Compound	Space group	Method	Remark	Energy of formation [eV/atom]	experiment
NaSe	P6<sub>3</sub>/mmc	SevenNet-0 (machine-learned potential)	-	-0.83	formation enthalpy = -193.9 kJ/mol, or -1.005 eV/atom (reaction calorimetry in liquid ammonia)
Hf2TaS4Se2	C2/m	rVV10	-	-1.34	-
Ca<sub>6</sub>Cu<sub>2</sub>N<sub>4</sub>SO	I4/mmm	r²SCAN	-	-1.21	-
Al<sub>5</sub>P<sub>4</sub>As	Cm	r2SCAN+D4	doubtful: it includes the strain energy of another functional's geometry	-0.71	-